Crystal & Space group & System & Functional & Result & experiment \\
\hline
ordered Sb2S1.5Se1.5 & #6 & Cl_S (site 5 of 6), 1 in every 12 substituted & vdW-DF-C09 & calculated widest gap near the Fermi level 0.853 eV; calculated gap between filled and empty levels 0.000 eV & Sb2S1.5Se1.5 (alloy, Pnma): band gap 1.33 eV (nanostructure, optical absorption) \\
LiCaAlF6 & P312 & (11-20) surface, 10.0 Å film & PBE0@PBE & calculated smallest direct gap 9.249 eV & bulk LiCaAlF6 (Li2ZrF6 type, P-31c): band gap 12.65 eV \\